Calculated properties

Formula, Symmetry, Case, Functional, Remark, Result, measured
KSbO2, R-3m, -, MACE-MPA-0 (machine-learned potential), without LO-TO splitting, top optical phonon 319 cm⁻¹, -
Be2YN2Cl, No. 187, -, RPBE, doubtful, hole mass (harmonic mean over directions) 1.250 m_e, -
In4P2AsSb, P-4m2, +0.75% biaxial strain in the (001) plane, PBE+D3(BJ), -, calculated band gap 0.00 eV, -
CaGa2C2, P2/m, -, DFT (r2SCAN), doubtful, lattice constant c 5.551 Å; mean distance to the nearest neighbour 2.109 Å, -
Na2CoNiO4, No. 164, -, CHGNet 0.3.0 (machine-learned potential), without LO-TO splitting, top optical phonon 510 cm⁻¹, -
ordered MoGe0.5Si1.5, No. 38, at the lattice parameters of Ta2GeSi3, DFT (PBEsol), -, mean distance to the nearest neighbour 2.656 Å; mean distance from the Mo site to its 10 nearest neighbours 2.698 Å, -
WRu2Co, No. 123, -, MACE-MPA-0 (machine-learned potential), -, elastic constant C44 190.5 GPa; Poisson's ratio (Hill average) 0.289; longitudinal speed of sound in a polycrystal 6.145 km/s; transverse speed of sound in a polycrystal 3.347 km/s; elastic Debye temperature 466.7 K, -
ordered CuIn0.5Ga0.5O2, No. 164, -, DFT (PBE), -, lattice constant a 3.189 Å; lattice constant c 11.68 Å; density 6.064 g/cm³; mean distance to the nearest neighbour 1.927 Å, -
TaW2MoN4, No. 164, "under biaxial strain of -2.4% in the (0001) plane, other dimensions fixed", DFT (PBEsol), -, "density of states within about 0.2 eV of the Fermi level 0.392 states/eV per atom; energy relative to the unstrained cell 34.59 meV/atom; mean in-plane stress, positive in tension -23.91 GPa", -
ordered Zr0.5Hf0.5Pb, No. 51, -, DFT (PBE), -, density of states within about 0.4 eV of the Fermi level 0.495 states/eV per atom, -
Li2NiW2O8, No. 2, -, DFT (PBE), -, largest spin moment on one atom 1.569 μB, "ordered moment 1.8 μB (triclinic, for Ni, 1.5 K, neutron powder diffraction)"
Cu2ZnSnO4, No. 164, -1.5% (0001) biaxial strain, SevenNet-0 (machine-learned potential), -, "energy relative to the unstrained cell 2.349 meV/atom; mean in-plane stress, positive in tension -1.825 GPa", -